α-cristobalite silica, uniaxial strain ∥ [001]: -0.5% by Vashishta (force field) -> cell volume per atom 13 Å3/atom; vs lab value: unstrained SiO2 (P41212): volume = 14.27 Å³/atom (diffraction)
SrSi2 (strontium disilicide) (#62) by DFT-PBEsol -> theoretical density 3.233 g/cm³, mean nearest-neighbor separation 2.669 angstrom, a-axis length 8.476 angstrom, b-axis length 6.373 angstrom, c 10.94 angstrom, mean first-shell distance at the Sr site 3.297 angstrom; vs lab value: SrSi2 (phase not stated): density = 3.35 g/cm³ (cubic)